According to PBEsol, In2Ga4AsP3Sb2 (C2) (on the lattice of In2Al4AsP3Sb2) (remark: without LO-TO splitting) has a maximum zone-center phonon frequency (no LO-TO splitting) of 324 cm^-1.

According to HSE06+D3(BJ), P$_{2}$Te$_{2}$S (R$\bar{3}$m, no. 166) has a lowest zone-centre optic mode frequency (negative when imaginary) of -30.49 cm^-1.

At the PBEsol level, L10 TiAl (-2% uniaxial strain along [001]) (remark: without LO-TO splitting) shows a maximum zone-center phonon frequency (no LO-TO splitting) of 323 cm^-1.

At the HSE06 level, HgBe$_{4}$S$_{5}$ (I$\bar{4}$m2, no. 119) (-1% uniaxial strain along [110]) shows a calculated bandgap of 3.07 eV.

According to PBEsol, Sc2CuZn3 (R-3m) has a DOS within ~0.2 eV of E$_{F}$ of 0.795 states/eV per atom, a G$_{VRH}$ of 54.21 GPa, an isotropic Young's modulus in the Voigt–Reuss–Hill (VRH) scheme of 137.6 GPa, a second-order elastic constant C$_{11}$ of 173.3 GPa, a second-order elastic constant C$_{12}$ of 64.74 GPa and a second-order elastic constant C$_{13}$ of 58.55 GPa.

At the PET-OMAD-S (machine-learned potential) level, ZrTaV2Ge2 (P4mm) shows a second-order elastic constant C$_{11}$ of 193.2 GPa, a second-order elastic constant C$_{12}$ of 196.4 GPa, a second-order elastic constant C$_{13}$ of 101.0 GPa, a second-order elastic constant C$_{33}$ of 315.9 GPa and a second-order elastic constant C$_{44}$ of 81.19 GPa.

According to PBEsol, ordered In$_{0.75}$Ga$_{0.25}$P$_{0.5}$Sb$_{0.5}$ (R3m, no. 160) (+1.2% biaxial strain in the (0001) plane) has a V/N of 28.8 Å3/atom.

According to MACE-MPA-0 (machine-learned potential), ordered Mg$_{0.75}$Hg$_{0.25}$O (C2/m, no. 12) has a G$_{VRH}$ of 51.36 GPa, an isotropic Young's modulus in the Voigt–Reuss–Hill (VRH) scheme of 135.8 GPa, a polycrystalline Poisson's ratio ν (Hill average) of 0.323, a v$_{L}$ (polycrystal) of 5.537 km/s, an aggregate shear-wave velocity V$_{S}$ of 2.834 km/s and a Debye temperature from elastic constants of 425.6 K.

According to r2SCAN, CoGe (Pnma, no. 62) has a formation energy from the elements of -0.06 eV atom⁻¹.

At the PBEsol level, In$_{5}$GaP$_{4}$As$_{2}$ (P3m1, no. 156) shows a lowest zone-centre optic mode frequency (negative when imaginary) of 30.77 cm^-1, an average lattice thermal conductivity at room temperature of 19.00 W m⁻¹ K⁻¹, a basal-plane (⊥ c) lattice thermal conductivity at room temperature of 20.35 W m⁻¹ K⁻¹ and a directionally averaged lattice thermal conductivity at room temperature without isotope scattering of 19.08 W m⁻¹ K⁻¹.

According to HSE06, Ti$_{6}$As (P$\bar{3}$1m, no. 162) has a DOS within ~0.2 eV of E$_{F}$ of 0.368 states/eV per atom, a G$_{VRH}$ of 62.79 GPa, an isotropic Young's modulus in the Voigt–Reuss–Hill (VRH) scheme of 158.1 GPa, a second-order elastic constant C$_{11}$ of 221.1 GPa, a second-order elastic constant C$_{12}$ of 65.13 GPa and a second-order elastic constant C$_{13}$ of 64.62 GPa.

Experimentally, NiMn (P4/mmm) has a volume of 11.89 Å³/atom (diffraction). At the PET-OMat-S (machine-learned potential) level, NiMn (R$\bar{3}$m, no. 166) shows a V/N of 10.7 Å3/atom.